DFT results

PBEsol predicts that CuGaSn intermetallic (#129) (remark: without LO-TO splitting) has a highest zone-center phonon frequency of 188 cm⁻¹.
HSE12s gives rutile-type RuO<sub>2</sub> a computed band gap of 0.00 eV. Measurements on RuO2 (P42/mnm) find a band gap of 0 eV (a metal, no gap).
r2SCAN predicts that BiSbIn<sub>2</sub>O<sub>6</sub> (#31) has a lowest optical phonon at the zone centre (negative if imaginary) of 75.40 cm⁻¹, a mean electronic relative permittivity of 5.537 and a long-wavelength refractive index (mean over directions) of 2.353.
PBEsol gives potassium gallium silicide (KGaSi) (#187) an elastic constant C33 of 46.99 GPa, an elastic constant C44 of 12.74 GPa, a Poisson's ratio (Hill average) of 0.210, a longitudinal speed of sound in a polycrystal of 4.932 km/s, a transverse speed of sound in a polycrystal of 2.988 km/s and an elastic Debye temperature of 329.4 K.
HSE06 predicts that Y<sub>3</sub>Ru<sub>2</sub>In intermetallic (#123) (biaxially strained by -2% in the (110) plane) has a computed band gap of 0.00 eV.
r2SCAN gives zirconium ruthenium silicide (Zr<sub>2</sub>RuSi<sub>2</sub>) (#71) (+1% [001] uniaxial strain, lateral dimensions fixed) a mean distance to the nearest neighbour of 2.569 Å, a shortest distance from Si to its first shell of neighbours of 2.394 Å and a longest distance from Si to its first shell of neighbours of 2.416 Å.
MACE-MPA-0 (machine-learned potential) predicts that CGe<sub>4</sub>Si (#156) has a formation energy of 0.38 eV per atom.
HSE06 gives MgRh2Si (Fm-3m) a volume of 13.1 Å³ per atom.
r2SCAN gives Mg2GeO4 (Imma) a density of 4.258 g/cm³, a mean distance to the nearest neighbour of 1.921 Å, a lattice constant a of 5.871 Å, a lattice constant b of 5.891 Å, a lattice constant c of 8.355 Å and a mean distance from the Ge site to its 6 nearest neighbours of 1.926 Å. Measurements on Mg2GeO4 (olivine, Pnma) find a density of 4.04 g/cm³.
r2SCAN gives MgScInAl (Pmmm) a lattice constant a of 4.268 Å, a lattice constant b of 4.320 Å, a lattice constant c of 4.377 Å, a density of 4.343 g/cm³ and a mean distance to the nearest neighbour of 3.036 Å.
mBEEF gives HfZr<sub>3</sub>Cu<sub>2</sub> intermetallic (#99) a density of states within about 0.2 eV of the Fermi level of 0.555 states/eV per atom.
HSE06 gives strontium iridium boride (SrIr<sub>3</sub>B<sub>2</sub>) (#191) a volume of 13.5 Å³ per atom.
HSE06 predicts that MgNbIrZn intermetallic (#216) has a volume of 15.5 Å³ per atom.
LDA predicts that titanium niobium carbide (Ti<sub>7</sub>NbC<sub>4</sub>) (#160) has a volume of 12.8 Å³ per atom.
HSE06 predicts that CoSi2 (I4/mcm) (remark: without LO-TO splitting) has a highest zone-center phonon frequency of 444 cm⁻¹.
OFR2 predicts that LaPt (Cmcm) (remark: doubtful: it includes the strain energy of another functional's geometry) has a formation energy of -1.22 eV per atom. Experiment gives it a formation enthalpy of -199 kJ/mol (298 K, high temperature calorimetry).